First-principles data

Mg4CdZnO6 in P-3m1, trigonal was studied in DFT-PBEsol, where its unit-cell parameter a equals 3.039 Å and its c lattice constant equals 15.02 Å. Within DFT-PBEsol, an isolated sheet of HfSSe is found to have a unit-cell parameter a of 3.555 Å, a mean NN distance of 2.591 Å, a thickness between the outermost atoms of 3.235 Å and a Hf–neighbour distance averaged over the 6 closest atoms of 2.615 Å. Within DFT-PBEsol, S substituting for N (site 2 of 8) in TiGe3Si2N8 in Pm (1 in 24) is found to have a unit-cell parameter a of 8.019 Å, a b-axis lattice constant of 3.037 Å, a c lattice constant of 8.087 Å, a mean dopant–neighbour distance over the 3 closest atoms of 2.215 Å and a volume change per atom of 2.764 %. B substituting for Zn (site 3 of 3) in MgZnO2 in Amm2 (1 in 6) was studied in DFT-PBEsol, where its unit-cell parameter a equals 4.122 Å, its b-axis lattice constant equals 4.333 Å, its c lattice constant equals 13.09 Å, its mean dopant–neighbour distance over the 6 closest atoms equals 1.972 Å and its volume change per atom equals 1.953 %. Ge5SiN8 in I-4, tetragonal was studied in DFT (r2SCAN), where its unit-cell parameter a equals 6.769 Å and its c lattice constant equals 6.713 Å. Within DFT (LDA), Hg2AsI in R3m, rhombohedral is found to have a unit-cell parameter a of 4.436 Å, a c lattice constant of 22.33 Å, a crystal density of 7.892 g cm⁻³, a mean NN distance of 2.640 Å and a shortest nearest-neighbor distance of 2.503 Å. Within DFT-PBEsol, Ag substituting for Ni (next to 4 Ni and 6 Si) in CoNi3Si4 in Pmn21 (16.7% Ag) is found to have a unit-cell parameter a of 3.351 Å, a b-axis lattice constant of 10.36 Å, a c lattice constant of 5.653 Å, a mean dopant–neighbour distance over the 10 closest atoms of 2.605 Å and a volume change per atom of 4.620 %. Cd2ZnTe3 in Cm, monoclinic was studied in DFT-PBEsol, where its unit-cell parameter a equals 7.780 Å, its b-axis lattice constant equals 13.45 Å and its c lattice constant equals 4.472 Å. Within DFT-PBEsol, B substituting for C in TiHfCN in R3m (1 in 7) is found to have a unit-cell parameter a of 3.131 Å, a c lattice constant of 15.30 Å, a mean dopant–neighbour distance over the 6 closest atoms of 2.236 Å and a volume change per atom of 0.793 %. orthorhombic NiGe in Pnma, orthorhombic was studied in DFT-PBE, where its unit-cell parameter a equals 5.395 Å, its b-axis lattice constant equals 3.477 Å, its c lattice constant equals 5.840 Å, its crystal density equals 7.963 g cm⁻³, its mean NN distance equals 2.353 Å and its shortest nearest-neighbor distance equals 2.353 Å. In the lab, it shows a = 5.381, b = 3.428, c = 5.811 Å (diffraction, on the paper's own axes). Within PBE+D3(BJ), an I_Te center (site 2 of 3) in Ga2TeSe in Cm, monoclinic (1 in 9) is found to have a unit-cell parameter a of 16.75 Å, a b-axis lattice constant of 3.995 Å, a c lattice constant of 10.08 Å, a mean dopant–neighbour distance over the 3 closest atoms of 2.844 Å and a volume change per atom of 0.211 %. Within DFT-PBEsol, Ti2CN in Pmmn is found to have a unit-cell parameter a of 3.002 Å, a b-axis lattice constant of 4.245 Å, a c lattice constant of 6.018 Å, a crystal density of 5.274 g cm⁻³, a mean NN distance of 2.113 Å and a shortest nearest-neighbor distance of 2.103 Å. Within DFT-PBE, an isolated sheet of Mg2SnBr6 is found to have a unit-cell parameter a of 3.997 Å, a b-axis lattice constant of 21.38 Å and a thickness between the outermost atoms of 3.280 Å. Within DFT-PBEsol, a Ga_Bi center (site 2 of 4) in a sheet of Bi4SSe5 (1 in 8) is found to have a unit-cell parameter a of 4.076 Å, a b-axis lattice constant of 7.049 Å, a thickness between the outermost atoms of 7.012 Å, a mean dopant–neighbour distance over the 6 closest atoms of 2.991 Å and a relative change in area per atom of -0.837 %. Within DFT-PBEsol, HfZr2N3 in C2/m, monoclinic is found to have a unit-cell parameter a of 5.553 Å, a b-axis lattice constant of 9.622 Å, a c lattice constant of 5.557 Å, a crystal density of 9.558 g cm⁻³, a mean NN distance of 2.249 Å and a β angle of the conventional unit cell of 109.4 °. A N_O center in scheelite-type CaSeO4 (1 in 16) was studied in DFT (r2SCAN), where its unit-cell parameter a equals 5.069 Å, its c lattice constant equals 11.68 Å, its mean shortest interatomic distance from the doping site equals 1.737 Å and its volume change per atom equals 0.998 %. A Bi_Ti center in TiMoS3Se in P3m1, trigonal (1 in 4) was studied in r2SCAN+D3(BJ), where its unit-cell parameter a equals 3.316 Å, its c lattice constant equals 12.50 Å, its mean dopant–neighbour distance over the 6 closest atoms equals 2.725 Å and its volume change per atom equals 3.702 %. InAl2As3 in I-4m2 was studied in DFT-PBEsol, where its unit-cell parameter a equals 4.113 Å, its c lattice constant equals 17.42 Å, its crystal density equals 4.436 g cm⁻³, its mean NN distance equals 2.493 Å and its shortest nearest-neighbor distance equals 2.467 Å. A Pb_In center in InGaS2 in R3m, rhombohedral (1 in 7) was studied in PBE+D3(BJ), where its unit-cell parameter a equals 3.749 Å, its c lattice constant equals 23.73 Å, its mean dopant–neighbour distance over the 4 closest atoms equals 2.708 Å and its volume change per atom equals 1.629 %. Si5Ge3 in P1, triclinic was studied in DFT-PBEsol, where its unit-cell parameter a equals 3.911 Å, its b-axis lattice constant equals 6.438 Å and its c lattice constant equals 7.304 Å. Ta substituting for Hf (4-fold site) in Hf2SnSiO8 in I-4m2 (1 in 4) was studied in DFT-PBEsol, where its unit-cell parameter a equals 6.646 Å, its c lattice constant equals 6.415 Å, its mean dopant–neighbour distance over the 4 closest atoms equals 1.982 Å and its volume change per atom equals -0.206 %. Within DFT-PBE, N substituting for O (site 3 of 3) in huntite-type YFe3B4O12 in R32 (8.33% N) (remark: not the ground state) is found to have a unit-cell parameter a of 9.659 Å, a c lattice constant of 7.619 Å, a mean shortest interatomic distance from the doping site of 1.459 Å and a volume change per atom of -0.899 %. WMoTe4 in Pmn21, orthorhombic was studied in PBE+D3(BJ), where its unit-cell parameter a equals 3.484 Å, its b-axis lattice constant equals 6.295 Å, its c lattice constant equals 13.39 Å, its crystal density equals 8.933 g cm⁻³, its mean NN distance equals 2.737 Å and its average spacing between neighboring layers equals 6.697 Å. Within DFT-PBEsol, a Sb_Se center in La2O2Se in P-3m1, trigonal (1 in 6) is found to have a unit-cell parameter a of 4.047 Å, a c lattice constant of 7.232 Å, a mean dopant–neighbour distance over the 6 closest atoms of 3.208 Å and a volume change per atom of 1.763 %. α-quartz GeO2 in P3221 was studied in DFT-PBEsol, where its unit-cell parameter a equals 4.988 Å, its c lattice constant equals 5.693 Å, its crystal density equals 4.249 g cm⁻³, its mean NN distance equals 1.754 Å and its shortest nearest-neighbor distance equals 1.754 Å. Experimentally, it has a = 4.99, c = 5.65 Å (α, quartz type (C8)) and a density of 4.228 g/cm³ (hexagonal, α-quartz type). SnGe in Imm2, orthorhombic was studied in DFT-PBE, where its unit-cell parameter a equals 4.385 Å, its b-axis lattice constant equals 14.35 Å, its c lattice constant equals 7.593 Å, its crystal density equals 5.319 g cm⁻³, its mean NN distance equals 2.604 Å and its smallest separation between two non-hydrogen atoms equals 2.524 Å. GaTa4Se8 in F-43m, cubic was studied in DFT-PBEsol, where its unit-cell parameter a equals 10.34 Å, its crystal density equals 8.554 g cm⁻³, its mean NN distance equals 2.493 Å and its shortest nearest-neighbor distance equals 2.441 Å. In the lab, it shows a = 10.37 Å (quoted from Ben Yaich et al.). A Cu_Pd center in PdGa5 in I4/mcm, tetragonal (1 in 4) was studied in DFT-PBEsol, where its unit-cell parameter a equals 6.383 Å, its c lattice constant equals 9.953 Å, its mean dopant–neighbour distance over the 10 closest atoms equals 2.622 Å and its volume change per atom equals -0.388 %. Within DFT-PBEsol, a Zr_Ta center in Na2TaNbO6 in R3, rhombohedral (1 in 4) is found to have a unit-cell parameter a of 5.367 Å, a c lattice constant of 15.62 Å, a mean dopant–neighbour distance over the 6 closest atoms of 2.090 Å and a volume change per atom of 1.077 %. Within PBE+D3(BJ), Zr2Se3S in Cm, monoclinic is found to have a unit-cell parameter a of 13.57 Å, a b-axis lattice constant of 3.715 Å, a c lattice constant of 6.422 Å, a crystal density of 5.254 g cm⁻³, a mean NN distance of 2.618 Å and a β angle of the conventional unit cell of 118.2 °. PbAl2SnO6 in R3 was studied in DFT (r2SCAN), where its unit-cell parameter a equals 5.258 Å and its c lattice constant equals 13.67 Å. A Ni_Ti center in cubic perovskite SrTiO3 (1 in 7) was studied in DFT (r2SCAN), where its unit-cell parameter a equals 3.890 Å, its mean dopant–neighbour distance over the 6 closest atoms equals 1.897 Å and its volume change per atom equals -1.777 %.